Calculated properties

CsTlBaCl4 in I4/mmm by r2SCAN meta-GGA => average volume per atom 32.3 Å³/atom
aluminum phosphate (AlPO4) in P2_1 by HSE06 hybrid DFT => average volume per atom 15.9 Å³/atom [observed: AlPO4 (P3121): volume 12.89 Å³/atom (diffraction)]
NpNi2Si2 in I4/mmm by DFT (PBE) => average volume per atom 15.0 Å³/atom
Ni(NH3)2Br2 in Imm2 by r2SCAN+rVV10 => average volume per atom 13.3 Å³/atom
K2Cr2S5 in Fdd2 by DFT (PBE) => average volume per atom 28.4 Å³/atom
Mn2CrI6 in C2/m by r2SCAN+rVV10 => average volume per atom 33.3 Å³/atom
AgF3 in C2/c by r2SCAN meta-GGA => average volume per atom 14.5 Å³/atom
FeGa4N5 in Cmc2_1 by r2SCAN+rVV10 => average volume per atom 11.3 Å³/atom
LaNi3B2 in P6/mmm by r2SCAN meta-GGA => average volume per atom 11.7 Å³/atom
Sc2InGa in Pmmm by r2SCAN meta-GGA => average volume per atom 20.5 Å³/atom
ScCr3S6 in R3 by r2SCAN meta-GGA => average volume per atom 18.1 Å³/atom
NaLi2MoF6 in R3 by r2SCAN meta-GGA => average volume per atom 11.6 Å³/atom